DFT results

## Co4Cu5 intermetallic (#139)
SevenNet-0 (machine-learned potential) results
remark: without LO-TO splitting
ω_max(Γ): 265 1/cm

## Pt3PbSb2 (platinum lead antimonide) (#63)
SOGGA11 results
E_f: -0.4 eV/atom

## ε-indium monoselenide
optB86b-vdW results
calculated direct gap Eg,dir: 0.313 eV
experimental value: band gap 1.31 eV (4 K, near-band-edge photoluminescence peak)

## Ni3Fe4 (I4/mmm)
GAM results
calculated VBM–CBM gap: 0.0 eV

## TaCr2BC (Pmc21), on the lattice of TaMo2BC
MN15-L results
DOS within ~0.2 eV of EF: 0.683 states/eV per atom
near-EF spin polarization: 41.19 %
largest single-site spin moment (m_max): 2.323 μ_B

## Cu3MnO4 (Cmmm)
optB86b-vdW results
remark: doubtful: it includes the strain energy of another functional's geometry
E_f: -0.9 eV/atom

## Ta11Mo intermetallic (#65)
MACE-MPA-0 (machine-learned potential) results
remark: without LO-TO splitting
ω_max(Γ): 170 1/cm

## Bi3InS6 (R-3m), R-3m order with 0% unlike pairs
rev-vdW-DF2 results
E − E(R3m ordering): 5.783 meV per atom